GaScLaN3 in No. 156 / PET-OMat-S (machine-learned potential) (remark: without LO-TO splitting) / highest phonon wavenumber at q = 0 (without LO–TO splitting) 567 1/cm
trigonal Nb<sub>2</sub>C (niobium hemicarbide) in P-3m1, ε<sub>biax</sub> = +0.8% in the (0001) plane / MACE-MPA-0 (machine-learned potential) (remark: without LO-TO splitting) / highest phonon wavenumber at q = 0 (without LO–TO splitting) 538 1/cm
trigonal Mo<sub>2</sub>SSe<sub>2</sub>Te in P3m1, sheared by +6.75% between the [11-20] and [0001] axes / PBE+D3(BJ) (remark: without LO-TO splitting) / highest phonon wavenumber at q = 0 (without LO–TO splitting) 426 1/cm
4H-germanium in P6<sub>3</sub>/mmc, +2.4% (0001) biaxial strain, out-of-plane dimension fixed / DFT-PBE (remark: without LO-TO splitting) / highest phonon wavenumber at q = 0 (without LO–TO splitting) 273 1/cm [expt.: unstrained Ge (diamond cubic, Fd-3m): highest zone-centre phonon 300.5 cm⁻¹ (300 K, micro-Raman spectroscopy)]
InGaPSb in R3m, -1.5% biaxial strain in the (0001) plane / PET-OMAD-S (machine-learned potential) (remark: without LO-TO splitting) / highest phonon wavenumber at q = 0 (without LO–TO splitting) 334 1/cm
InTe in Fm-3m, at 3 GPa / PBE+D3 (remark: without LO-TO splitting) / highest phonon wavenumber at q = 0 (without LO–TO splitting) 97 1/cm
AgLiTa2O6 in R3, on the lattice of NaLiTa2O6 / DFT-PBE (remark: without LO-TO splitting) / highest phonon wavenumber at q = 0 (without LO–TO splitting) 892 1/cm
γ-phosphorus(V) nitride in Imm2, under an applied pressure of 6 GPa / DFT-PBEsol (remark: without LO-TO splitting) / highest phonon wavenumber at q = 0 (without LO–TO splitting) 1164 1/cm
ZrSi5N8 in I-4 / PET-OMat-S+D3(BJ) (machine-learned potential) (remark: without LO-TO splitting) / highest phonon wavenumber at q = 0 (without LO–TO splitting) 964 1/cm
BaF2 in Fm-3m, on the lattice of SrF2 / r2SCAN+rVV10 (remark: without LO-TO splitting) / highest phonon wavenumber at q = 0 (without LO–TO splitting) 362 1/cm [expt.: unstrained BaF2 (fluorite, Fm-3m): highest zone-centre phonon 240.9 cm⁻¹ (single crystal, 300 K, Raman spectroscopy)]
Cd2SSe in Pmn21 / Stillinger-Weber (force field) (remark: without LO-TO splitting) / highest phonon wavenumber at q = 0 (without LO–TO splitting) 367 1/cm
SiGe in R-3m / PET-MAD-S 1.6 (machine-learned potential) (remark: without LO-TO splitting) / highest phonon wavenumber at q = 0 (without LO–TO splitting) 488 1/cm [expt.: Si0.5Ge0.5 (diamond-type random alloy, Fd-3m): highest zone-centre phonon 490 cm⁻¹ (film, 300 K, Raman scattering)]